Computed values

## In2Ga2Bi2AsSb (C2, No. 5)
PET-OMat-S (machine-learned potential) results
remark: without LO-TO splitting
highest-frequency Γ mode without LO–TO splitting: 203 cm⁻¹

## Hf4WMn5 (P4/mmm)
optPBE-vdW results
magnetic moment: 0.0 μB/atom

## Na2H4InO4Br (P4/nmm, No. 129)
DFT (r2SCAN) results
heat of formation: -1.5 eV atom⁻¹

## Cs2AlGaC4O12 (P-1, No. 2)
SevenNet-0 (machine-learned potential) results
heat of formation: -1.8 eV atom⁻¹

## Mn4GaAl3 (Pmmm, No. 47), NSP calculation
DFT (r2SCAN) results
atomic volume: 12 Å³ per atom

## AgVF6 (R-3)
DFT (r2SCAN) results
lattice constant a: 5.103 Å
c lattice constant: 14.55 Å
crystal density: 4.140 g/cm³
mean NN distance: 1.868 Å

## FePd6Ni2 (Fmmm, No. 69), under biaxial strain of +2.4% in the (001) plane, other dimensions fixed
DFT (PBEsol) results
remark: doubtful
strain energy: 19.49 meV atom⁻¹

## In5N2Sb3 (Imm2, No. 44), +0.8% uniaxial deformation along [010]
DFT (PBEsol) results
density of electronic states g(E) within roughly 0.2 eV on either side of the Fermi level: 0.261 states/eV per atom
strain energy: 0.442 meV atom⁻¹
uniaxial stress (tension positive): 0.836 GPa

## paraelectric thiourea (CH4N2S), +2.4% uniaxial deformation along [001]
rVV10 results
atomic volume: 11 Å³ per atom
experiment: unstrained CH4N2S (Pnma): volume = 11.27 Å³/atom (diffraction)

## ScAl6GaN8 (P3m1)
HSE06+BSE results
binding energy of the lowest zero-momentum exciton: 0.589 eV
excitation energy of the lowest-lying bright excitonic state: 3.716 eV
589 nm reflectivity: 14.82 %
589 nm refractive index: 2.252

## PbSnSe3 (P4/mbm)
AM05 results
density of electronic states g(E) within roughly 0.2 eV on either side of the Fermi level: 0.320 states/eV per atom

## InVO4 (I41/a)
hybrid DFT (HSE06) results
atomic volume: 11 Å³ per atom
experiment: InVO4 (Cmcm): volume = 13.53 Å³/atom (diffraction)

## PdS6Br2 (P-1), +1% uniaxial strain along [001]
r2SCAN+rVV10 results
harmonic mean of the directional hole effective masses: 1.300 mₑ
strain energy: 0.102 meV atom⁻¹
uniaxial stress (tension positive): 0.172 GPa

## FeTeCl7 (P1, No. 1), external pressure of 8 GPa
DFT (LDA) results
largest local magnetic moment (spin contribution): 3.493 μ_B
harmonic mean of the directional hole effective masses: 2.689 mₑ

## C4H5ClN2O4 (P21/c), at 3 GPa
r2SCAN+D3(BJ) results
remark: doubtful: the result may have an error that comes from the set-up or the analysis
electron effective mass: 3.37 mₑ

## NiLu2S4 (Fd-3m)
DFT (r2SCAN) results
remark: not the ground state
heat of formation: -1.7 eV atom⁻¹

## BaLaPt4 (F-43m)
DFT (r2SCAN) results
heat of formation: -1.0 eV atom⁻¹

## Pb2HFBr2 (P-4m2, No. 115)
DFT (PBEsol) results
remark: doubtful: it relaxed to a cell whose proportions differ from the given one's by over 8%
lowest optical phonon frequency at Γ (imaginary shown as negative): -44.15 cm⁻¹
ε_∞ (isotropic average): 7.084
mean long-wavelength refractive index: 2.662

## La2YScO6 (P-6m2, No. 187), -3% uniaxial deformation along [0001]
B3PW91 results
computed minimum direct energy gap: 3.408 eV

## RbBrF2 (R-3m, No. 166)
vdW-DF-cx results
computed electronic band gap: 2.6 eV

## SiGe4 (R-3m, No. 166), biaxial ε_∥ = +1%, (11-20) plane
DFT (r2SCAN) results
strain energy: 2.082 meV atom⁻¹
average in-plane stress (tensile positive): 1.693 GPa

## SnTi2Te3Se3 (P3m1, No. 156), lattice fixed to that of SnPd2Te3Se3
rev-vdW-DF2 results
density of electronic states g(E) within roughly 0.2 eV on either side of the Fermi level: 0.711 states/eV per atom

## Pb2ZnSnTe4 (P2/m, No. 10)
N12 results
atomic volume: 30 Å³ per atom

## NiAs-type NbS, +1.5% uniaxial deformation along [1-100]
DFT (r2SCAN) results
atomic volume: 16 Å³ per atom
experiment: unstrained NbS (P63/mmc): volume = 15.42 Å³/atom (diffraction)